DFT results

Cu4Ni2Se4Tl (C2/m, #12) by DFT-r2SCAN => V/N 18 Å3/atom
BiO6RuTi (P312, #149) by r2SCAN+rVV10 => mass density 6.70 g/cc, energy relative to competing phases 4 meV atom⁻¹, E_coh 5.41 eV/atom
B4Ba2In4LaN4 (P3m1, #156) by DFT-r2SCAN (remark: the magnetic order is undecided) => maximum local magnetic moment 0.09 μB, magnetic polarization J 0.04 T, magnitude of the spin polarization at the Fermi level 15 %
BrCa2P (R-3m, #166) by r2SCAN+rVV10 => E_form -1.8 eV/atom
Zr2Ru3In2 (I4/mmm) by DFT-r2SCAN => V/N 18 Å3/atom
Li2O3V (C2/m, #12) by r2SCAN+U => mass density 3.66 g/cc, energy relative to competing phases 30 meV atom⁻¹
MgAl2SiP4 (Pmn21) by DFT-HSE06 => computed smallest direct band-gap energy Eg,dir 2.69 eV
N4ScTi5(1-11) surface (P-1, #2) by DFT-PBEsol => surface formation energy 2.5 J m⁻²
La3N4Th (Pm-3m, #221) by DFT-r2SCAN => B0 147 GPa
B14Hf6PbSnTa2 (P3m1, #156) by DFT-r2SCAN => V/N 12 Å3/atom
Ca2CrN3 (C2/c) by DFT-r2SCAN => E_form -1.1 eV/atom
Ru7TaTi6(02-21) surface (R-3, #148) by DFT-r2SCAN => electron work function 3.9 eV
In7Ni14Te14W (P6_3/m, #176) by DFT-HSE06 => computed band gap 0.0 eV
TaRh6In5 (Cmmm) by DFT-r2SCAN => B0 178 GPa
OSb2Sr3 (P-62m, #189) by DFT-r2SCAN => V/N 29 Å3/atom
Sr2CaB2N4 (R-3m) by DFT-r2SCAN => V/N 15 Å3/atom
Cd2CoMnO10Si2 (P-1, #2) by DFT-r2SCAN => maximum local magnetic moment 2.41 μB, magnetic polarization J 0.00 T, lowest energy among non-FM spin configurations, referenced to FM -52 meV per magnetic atom
Ac4BaNiS4 (Pmmn, #59) by DFT-r2SCAN => computed band gap 0.0 eV
CaAl2O4 (P21/m) by DFT-r2SCAN => V/N 10 Å3/atom; vs experiment: CaAl2O4 (P21/c): volume 12.76 Å³/atom (diffraction)
Ni2SbTe (P-6m2) by DFT-r2SCAN => V/N 18 Å3/atom
AlGdO5Ti (Pbam, #55) by r2SCAN+U => mass density 5.80 g/cc, energy relative to competing phases 10 meV atom⁻¹
HgF2·H2O(001) surface (P2_1/m, #11) by band alignment in G0W0 (on r2SCAN's bands) => G0W0 ionization potential 9.91 eV, G0W0 electron affinity of the most stable surface 5.28 eV
B4GaInTi3 (Pmn2_1, #31) by DFT-PBEsol => shear modulus 87 GPa, Young modulus 221 GPa
CaLi2Mg10N12Sr3Y2 (P3m1, #156) by DFT-r2SCAN => V/N 13 Å3/atom
Hf12N13 (I4/m, #87) by DFT-r2SCAN => mass density 12.95 g/cc, energy relative to competing phases 14 meV atom⁻¹, E_coh 7.44 eV/atom, total DOS at the Fermi energy 0.23 per eV per atom
C2Sb2TaTi2 (R-3m, #166) by DFT-r2SCAN => B0 57 GPa
CoPt (R-3m, #166) by DFT-r2SCAN => E_form 0.0 eV/atom; vs experiment: CoPt (P4/mmm): formation enthalpy -25 kJ/mol (thermochemical compilation)
C6Sn2Ta9 (P-31m, #162) by DFT-r2SCAN => V/N 15 Å3/atom
AsB2Co6 (Immm, #71) by DFT-r2SCAN => total magnetic moment per atom 0.8 μB/atom
SrHfSiO5 (C2/c) by r2SCAN+rVV10 => E_form -3.5 eV/atom
AlCdSbTe (Pmn2_1, #31) by r2SCAN+rVV10 => shear modulus 21 GPa, Young modulus 56 GPa
InNbO3 (P2/c, #13) by DFT-PBEsol => V/N 16 Å3/atom